DFT results

Task: estimate the r2SCAN result for rhombohedral In3N (space group R-3c, no. 167).
Answer: volume per atom 19.5 Å³/atom

Task: estimate the r2SCAN result for tetragonal C20FeTaTi18 (space group I4/m, no. 87).
Answer: volume per atom 10.1 Å³/atom

Task: estimate the r²SCAN+U result for triclinic Lu2NiO4 (space group P-1, no. 2).
Answer: volume per atom 12.5 Å³/atom

Q: What does r2SCAN give for FePd2Be3 (space group P4/mmm)?
A: The volume per atom is 10.4 Å³/atom.

Q: What does r²SCAN+rVV10 give for triclinic AgAsCu2O4 (space group P1, no. 1)?
A: The volume per atom is 12.2 Å³/atom.

Task: estimate the r²SCAN+rVV10 result for trigonal Cd3Pr2Sb4 (space group P-3m1, no. 164).
Answer: volume per atom 31.0 Å³/atom

Q: What does r2SCAN give for monoclinic BaGa2O6Ti (space group P21/c, no. 14)?
A: The volume per atom is 13.7 Å³/atom.

Q: What does r2SCAN give for triclinic FePdW2 (space group P-1, no. 2)?
A: The volume per atom is 14.8 Å³/atom.

Q: What does r2SCAN give for orthorhombic AsCoRh (space group Pnma, no. 62)?
A: The volume per atom is 13.9 Å³/atom.
Measurements on it find a volume of 12.99 Å³/atom (diffraction).

Task: estimate the r2SCAN result for orthorhombic Ag5In2La (space group Pnma, no. 62).
Answer: volume per atom 21.9 Å³/atom

Task: estimate the r²SCAN+U result for monoclinic MnO6SnV (space group P21/c, no. 14).
Answer: volume per atom 11.9 Å³/atom

Task: estimate the r2SCAN result for tetragonal As3Au5CaNi (space group I4mm, no. 107).
Answer: volume per atom 19.5 Å³/atom

Q: What does r2SCAN give for La3Y2Si5 (space group Cmcm)?
A: The volume per atom is 24.3 Å³/atom.

Q: What does r2SCAN give for triclinic Cu3MoO6 (space group P-1, no. 2)?
A: The volume per atom is 11.9 Å³/atom.

Task: estimate the r²SCAN+rVV10 result for triclinic BiGeO5Sn (space group P1, no. 1).
Answer: volume per atom 14.4 Å³/atom

Task: estimate the r2SCAN result for Lu2Zn2O5 (space group P63/mmc).
Answer: volume per atom 13.5 Å³/atom